First-principles data

Compound & Symmetry & Case & measured & Method & Remark & Result \\
\hline
orthorhombic LiLaGe$_2$ & Pnma & (001) surface, 16.2 Å thick & - & r²SCAN & - & mean density of states in a window of roughly ±0.2 eV centred on E$_F$ 0.228 states/eV per atom \\
khatyrkite (Al$_2$Cu) & - & (101) surface, 3.8 Å thick & bulk Al2Cu (Al2Cu type, I4/mcm): band gap 0 eV (a metal, no gap) & r²SCAN & - & calculated E$_{gap}$ 0.00 eV \\
hexagonal KTe (dipotassium ditelluride) & P6$_3$/mmc & (11$\bar{2}$0) surface, 11.1 Å thick & - & N12 & - & CBM depth below vacuum 2.47 eV \\
YBr3 & R-3 & sheet, 2 layers & - & DFT-LDA & - & ionization potential 7.59 eV \\
monoclinic Au$_2$ClF$_3$ & C2 & - & - & HSE06+D3(BJ) & - & ΔE$_{mix}$ vs. Cmce AuF$_2$ and Cmce AuCl$_2$ -16.09 meV atom⁻¹ \\
orthorhombic RhPt$_3$In & Cmcm & - & - & GGA-PBEsol & - & calculated E$_{gap}$ 0.00 eV \\
cubic MgCu$_4$Bi & F$\bar{4}$3m & manganese on the copper site, on 1 of 16 sublattice sites & - & GGA-PBEsol & doubtful & mean density of states in a window of roughly ±0.4 eV centred on E$_F$ 0.369 states/eV per atom \\
hexagonal NbMoRuC & P$\bar{6}$m2 & tantalum on the niobium site, on 1 of 8 sublattice sites & - & r²SCAN & - & mean density of states in a window of roughly ±0.4 eV centred on E$_F$ 0.587 states/eV per atom \\
tetragonal SnS$_2$ (tin disulfide) & I4$_1$/amd & iridium on the tin site, on 1 of 8 sublattice sites & undoped SnS2 (CdI2 type, P-3m1): band gap 2.22 eV (single crystal, 300 K, indirect, allowed transitions, optical absorption) & HSE & doubtful: a hybrid seldom loses a moment, so this one has probably kept a false state from its start & calculated widest band gap in the vicinity of the Fermi level 1.776 eV; calculated occupied-unoccupied gap 0.000 eV; total magnetization of the cell 0.000 Bohr magnetons; maximum local spin moment 0.000 Bohr magnetons \\
monoclinic CuBiO$_3$ & P2$_1$/c & - & - & MACE-MPA-0 (machine-learned potential) & - & formation energy -0.99 eV atom⁻¹ \\
ZrGa2-type TiAl$_2$ & - & tin on the aluminum site (site 1 of 3), on 1 of 24 sublattice sites & - & BLYP & - & mean density of states in a window of roughly ±0.4 eV centred on E$_F$ 0.481 states/eV per atom \\
orthorhombic MgAuAg$_3$ & Cmcm & - & - & MS-PBEl & doubtful: it includes the strain energy of another functional's geometry & formation energy -0.26 eV atom⁻¹ \\
Sr3NiAu & C2/m & - & - & PET-OMat-S (machine-learned potential) & - & lowest zone-center optical phonon frequency (negative if imaginary) 25.32 1/cm \\
tetragonal HfAlC$_2$ & P4/mmm & - & - & DFT-LDA & - & mean density of states in a window of roughly ±0.4 eV centred on E$_F$ 0.532 states/eV per atom \\
tetragonal Ca$_3$Ag$_2$Zn & P4/mmm & - & - & GGA-PBEsol & - & average volume per atom 24.0 Å³ per atom \\
orthorhombic TaMn$_3$Cr$_2$ & Cmmm & - & - & PBEsol+DMFT & - & largest screened d-shell local moment in the paramagnetic phase 0.520 Bohr magnetons; largest instantaneous d-electron local moment 2.080 Bohr magnetons; quasiparticle mass enhancement factor m*/m$_b$ 1.481 \\
cubic V$_6$IrNi & Pm$\bar{3}$ & ruthenium on the iridium site, on 1 of 4 sublattice sites & - & GAM & - & substitutional energy 0.67 eV \\
monoclinic MgHgZnTe$_3$ & Cm & - & - & SevenNet-0 (machine-learned potential) & - & formation energy -0.52 eV atom⁻¹ \\
VMoN2 & P-6m2 & (11-20) surface, 7.0 Å film & - & GGA-PBEsol & - & mean density of states in a window of roughly ±0.2 eV centred on E$_F$ 0.550 states/eV per atom \\
rhombohedral RbZn$_2$BO$_3$Br$_2$ & R32 & sulfur on the bromine site, on 1 of 8 sublattice sites & undoped RbZn2BO3Br2 (R32): optical gap 5.79 eV (UV absorption edge) & r²SCAN & doubtful: the run may have ended in a false, metastable or unconverged electronic or spin state & calculated widest band gap in the vicinity of the Fermi level 3.515 eV; calculated occupied-unoccupied gap 0.000 eV \\
tetragonal YTi$_2$Co$_2$ & I4/mmm & iron on the cobalt site, on 1 of 10 sublattice sites & - & DFT-LDA & doubtful: it includes the strain energy of another functional's geometry & substitutional energy 0.30 eV \\
orthorhombic HfCoSi & Pnma & molybdenum on the cobalt site, on 1 of 8 sublattice sites & - & r²SCAN & - & mean density of states in a window of roughly ±0.4 eV centred on E$_F$ 0.617 states/eV per atom \\
orthorhombic CaZrO3 & Pnma & - & a = 4.02 Å (perovskite, on the paper's own axes) & GGA-PBEsol & - & lattice parameter along the a axis 5.745 Å; b-axis lattice constant 7.973 Å; cell length c 5.551 Å \\
orthorhombic HfSnS$_3$Se & Imm2 & (110) surface, 5.2 Å thick & - & r2SCAN+SOC & - & ionization potential 6.08 eV \\
triclinic Gd$_3$CuO$_6$ & P$\bar{1}$ & - & - & GGA-PBEsol & - & lowest zone-center optical phonon frequency (negative if imaginary) 69.63 1/cm \\
Nb5W & C2/m & - & - & HSEsol & - & calculated E$_{gap}$ 0.00 eV \\
monoclinic La$_4$GePTe$_2$ & P2/m & neutral lanthanum vacancy (next to 1 Ge, 2 P and 3 Te), 32 atoms/cell & - & TM & - & mean density of states in a window of roughly ±0.4 eV centred on E$_F$ 0.249 states/eV per atom \\
tetragonal Mg$_5$Ag$_4$Cu & P4/mmm & nickel on the silver site (8-fold site), on 1 of 16 sublattice sites & - & BEEF-vdW & doubtful: it includes the strain energy of another functional's geometry & substitutional energy 0.25 eV \\
TaRh2Ni & P4/mmm & - & - & optPBE-vdW & - & mean density of states in a window of roughly ±0.4 eV centred on E$_F$ 0.682 states/eV per atom \\
(100)-oriented F$_3$Li$_2$Rb surface & #139 & 3.9-Å-thick slab & - & WC & - & ionization potential 6.81 eV \\
YTaN2O & Pmc21 & neutral Y vacancy, 40-atom cell & - & r²SCAN & - & total magnetization of the cell 3 Bohr magnetons; maximum local spin moment 0.612 Bohr magnetons \\
monoclinic Be$_2$Zn$_4$SeTe$_5$ & Cm & lithium on the zinc site (site 4 of 4), on 1 of 12 sublattice sites & - & r2SCAN+rVV10+SOC & doubtful: it includes the strain energy of another functional's geometry & substitutional energy -0.28 eV \\